DFT results

orthorhombic ScY2BN4 (space group #25) by PBE → ρ_calc 4.290 g/cm3, mean nearest-neighbor separation 1.946 angstrom, a-axis lattice constant 3.656 angstrom, unit-cell edge length b 4.849 angstrom, length of lattice vector c 6.322 angstrom, mean B-site bond distance (CN = 3) 1.873 angstrom
BaSnO2 (space group P4mm), -2.25% biaxial strain in the (001) plane by GW (G₀W₀@PBE) → theoretical Eg 1.77 eV
orthorhombic SiSn (space group #25) by PBEsol → theoretical Eg 0.00 eV
tetragonal InAgSe2 by MACE-MPA-0 (machine-learned potential) (remark: without LO-TO splitting) → highest phonon wavenumber at q = 0 (without LO–TO splitting) 189 1/cm; vs measured: highest zone-centre phonon = 219 cm⁻¹ (single crystal, polarised far-infrared reflectivity at room temperature)
orthorhombic PrCoP4 (praseodymium cobalt phosphide) (space group #55) by PBE → ΔHf -0.49 eV per atom
tetragonal MgBa3P2O (space group #123) by PBE → ρ_calc 3.737 g/cm3, mean nearest-neighbor separation 2.577 angstrom, a-axis lattice constant 4.575 angstrom, length of lattice vector c 10.91 angstrom, mean Mg-site bond distance (CN = 2) 2.387 angstrom
chalcopyrite AlAgTe2, +3% uniaxial strain along [100] by r2SCAN → static relative permittivity 9.6
CaHfTa2O8 (space group P2), -0.8% uniaxial strain along [001] by PBE (remark: doubtful) → conduction-band effective mass 2.18 m₀
cubic LiTe2O6 (space group #227) by PBEsol → volume 15.3 A^3/atom
LuYO3 (space group P3m1) by PBEsol → volume 12.9 A^3/atom
WSn3Te8 (space group P-6m2) by optB88-vdW → ΔHf 0.10 eV per atom
Li4SrSe2I2 (space group P4/mmm), +2% uniaxial strain along [110] by GW (G₀W₀@PBE) → theoretical Eg 3.88 eV
trigonal HfWN2 (hafnium tungsten nitride) (space group #164) by HSE06 → theoretical Eg 0.00 eV
ilmenite-type SnMnO3 (space group #148) by PBEsol → a-axis lattice constant 5.359 angstrom, length of lattice vector c 14.40 angstrom, ρ_calc 6.163 g/cm3, mean nearest-neighbor separation 2.064 angstrom; vs measured: a = 5.359, c = 14.505 Å (diffraction)
naquite (FeSi), +1.6% uniaxial strain along [111] by PBEsol → a-axis lattice constant 4.420 angstrom, ρ_calc 6.460 g/cm3, mean nearest-neighbor separation 2.266 angstrom, distance from iron to the closest atom in its first coordination shell 2.259 angstrom, largest Fe–ligand distance in the first coordination shell 2.741 angstrom, mean transverse normal strain -0.346 %; vs measured: unstrained FeSi (B20, P213): a = 4.49 Å (powder, mechanically alloyed, formed alongside B2 Fe(Al,Si)); unstrained FeSi (cubic, P213): density = 6.09 g/cm³
Mn6PtNi (space group P4/mmm) by MACE-MPA-0 (machine-learned potential) → ΔHf -0.12 eV per atom
zinc-blende CdSe by PBE0 → theoretical Eg 1.91 eV; vs measured: band gap = 1.67 eV (zincblende)
Ni4SiGe3 (space group Pm) by PBEsol → a-axis lattice constant 5.282 angstrom, unit-cell edge length b 3.395 angstrom, length of lattice vector c 5.703 angstrom, ρ_calc 7.805 g/cm3, mean nearest-neighbor separation 2.308 angstrom, cell angle beta (conventional cell) 90.05 deg
Si by PET-OMAD-S (machine-learned potential) → bulk elastic modulus 88 GPa; vs measured: bulk modulus = 97.83 GPa (single crystal, from single-crystal elastic constants)
trigonal Sn2SSe2Te (space group #156) by rev-vdW-DF2 → electronic density of states near the Fermi level (within about 0.2 eV) 0.478 states/eV per atom
monoclinic MgZnO2 (magnesium zinc oxide) (space group #8) by r2SCAN (remark: doubtful: it includes the strain energy of another functional's geometry) → ΔHf -2.24 eV per atom
rhombohedral In2SbAs (space group #160) by HSEsol → theoretical Eg 0.00 eV; vs measured: InAs0.50Sb0.50 (alloy, zinc blende, F-43m): band gap = 0.11 eV (film, 5 K, magneto-infrared transmission)
normal spinel Mg2TiO4 (space group Fd-3m) by PBE+U → theoretical Eg 4.47 eV
Mg2Cu2SiGeO8 (space group Imm2) by PBEsol → largest Si–ligand distance in the first coordination shell 1.679 angstrom